Simulation summary

crystal, symmetry, case, observed, functional, remark, result
ordered Hf0.25Zr0.75S2, No. 25, -, -, HSE06@PBE, -, calculated minimum direct energy gap 2.035 eV
NiPtSi2, No. 26, 10 GPa, -, PET-OMAD-S (machine-learned potential), -, volume 12.7 Å3/atom
Ti3PdLa2O10, No. 119, -, -, DFT-PBE, doubtful: the gap is so narrow that the bands may be crossed or inverted, calculated minimum direct energy gap 0.409 eV
GeSiN2O, No. 4, +3% biaxial strain parallel to (100), -, DFT-PBE, -, volume 13.7 Å3/atom
Co6MgGe3Si3, No. 187, +2.4% biaxial strain parallel to (0001), -, WC, -, density of electronic states g(E) within roughly 0.4 eV on either side of the Fermi level 0.544 states/eV per atom
cubic BaTiO3, Pm-3m, -, BaTiO3 (P4mm): electron mass = 6.5 m_e (n-type), DFT-r2SCAN, -, CBM effective mass 0.63 mₑ
Cr2SbTe, P-6m2, +1.2% biaxial strain in the (0001) plane, -, DFT-r2SCAN, -, unit-cell parameter a 4.105 angstrom; lattice constant c 6.206 angstrom; ρ_calc 6.479 g/cm3; average distance from each atom to its closest neighbor 2.821 angstrom; shortest Te–X distance (X in the first shell) 2.858 angstrom; maximum first-shell bond length around tellurium 2.858 angstrom
hcp Sc, P63/mmc, -, highest zone-centre phonon = 230.5 cm⁻¹ (inelastic neutron scattering), DFT-PBE, without LO-TO splitting, highest phonon wavenumber at q = 0 (without LO–TO splitting) 227 cm-1